At the PET-MAD-S 1.6 (machine-learned potential) level, BaRa2Al3Si3H3 [R3] shows a heat of formation of -0.44 eV per atom. According to hybrid DFT (HSE06), GaHfS$_{2}$ [R-3m] (remark: doubtful: it includes the strain energy of another functional's geometry) has a heat of formation of -1.12 eV per atom. According to DFT-PBEsol, B$_{5}$N$_{4}$As [Imm2] has a mean atomic volume of 7.1 Å³ per atom. According to hybrid DFT (HSE06), AuNaC$_{2}$ [P4/mmm] has a calculated minimum direct energy gap of 2.201 eV. At the r2SCAN+rVV10+SOC level, Pb$_{2}$H$_{7}$NS [Cc] (remark: doubtful: it includes the strain energy of another functional's geometry) shows a heat of formation of -0.05 eV per atom. According to hybrid DFT (HSE06), GdC$_{2}$ [C2/c] has an electronic DOS in a window of about ±0.2 eV centered on the Fermi energy of 0.227 states/eV per atom, a degree of spin polarisation around E$_{F}$ of -2.13 % and a largest on-site spin moment of 6.982 Bohr magnetons. At the DFT-PBEsol level, β-quartz-type AlPO$_{4}$ shows a mean atomic volume of 14.4 Å³ per atom. When AlPO4 (P3121) is measured, the volume is 12.89 Å³/atom (diffraction). At the DFT (r2SCAN) level, Ag4Mg5Tl [P4/mmm] (on the lattice of Ag4Mg5Al) shows an electronic DOS in a window of about ±0.2 eV centered on the Fermi energy of 0.257 states/eV per atom.